First-principles data

HSE06 gives Hf3TaNb2C6 (space group C2/m) a calculated bandgap energy of 0.0 eV.
PET-OMat-S+D3(BJ) (machine-learned potential) gives CaMgGe (space group P4/nmm) a G_VRH of 35.30 GPa, a Hill Young's modulus EH of 84.62 GPa, an elastic stiffness coefficient c11 of 99.23 GPa, an elastic stiffness coefficient c12 of 9.99 GPa, an elastic stiffness coefficient c13 of 29.90 GPa and an elastic stiffness coefficient c33 of 83.32 GPa.
HISS predicts that a (100) film of Na4InBr5 (about 14 Å thick ({310} on the underlying cubic axes), with Li for the outermost Na) has a calculated bandgap energy of 3.2 eV.
TASK gives the (100) surface of Pd5Au2Te (space group I4/mmm) (10.2 Å film) a density of states within about 0.2 eV of the Fermi energy of 0.637 states/eV per atom.
HSE06 gives a Mg_{In} center in Hf2Nb2In (space group I4/mmm) (1 in 5) a density of states within about 0.4 eV of the Fermi energy of 0.723 states/eV per atom.
optB86b-vdW gives Ir2Pt (space group I4/mmm) a density of states within about 0.2 eV of the Fermi energy of 1.242 states/eV per atom and an average electron speed at the Fermi level of 4.756 10⁵ m/s.
rev-vdW-DF2 gives a sheet of ScSCl (space group Pmmn) (3 layers) an E_vac − E_VBM of 6.9 eV.
HSE06 gives Y6AsS5 (space group C2/m) a formation energy per atom of -2.2 eV atom⁻¹.
HSE06 gives a Ba_{La} center (6-fold site) in La4Ti3O12 (space group R-3) (1 in 12) (remark: doubtful: a missing or small moment may come from starting with too little spin, or none) a ΔE_sub of 5.1 eV.
HSE06 predicts that an As_{Ta}^× center (next to 4 As, 1 Nb, 4 P and 2 Ta) in Ta2Nb2As5P3 (space group Cm) (36-atom cell) has a calculated energy gap between occupied and unoccupied states of 0.000 eV.
PBEsol gives La4SOSe4 (space group Amm2) a theoretical density of 5.987 g/cm^3, a mean nearest-neighbour (NN) spacing of 2.724 Å, a cell parameter a of 9.279 Å, a unit-cell parameter b of 4.127 Å, a c-axis lattice parameter of 13.32 Å and an average distance from S to its 4 nearest neighbors of 2.830 Å.
r2SCAN gives HgZn2Te3 (space group Cc) a formation energy per atom of -0.4 eV atom⁻¹.
r2SCAN predicts that the (10-10) surface of ordered W0.625Mo0.375 (space group R32) (8.2 Å film) has a surface energy per unit area of 3.6 J/m^2.
HLE16 gives a sheet of silver tricyanomethanide (space group Ima2) (2 layers) a CBM depth below vacuum of 4.1 eV.
HSE06 predicts that M-yttrium tantalate has a calculated largest energy gap near the Fermi level of 5.703 eV and a calculated energy gap between occupied and unoccupied states of 5.703 eV. As measured, it has a band gap of 5.0 eV (transmittance).
PET-OMAD-S (machine-learned potential) gives a Ru_{Si} center (site 2 of 2) in silicon diselenide (space group P21/c) (1 in 8) (remark: doubtful: it includes the strain energy of another functional's geometry) a ΔE_sub of 2.1 eV.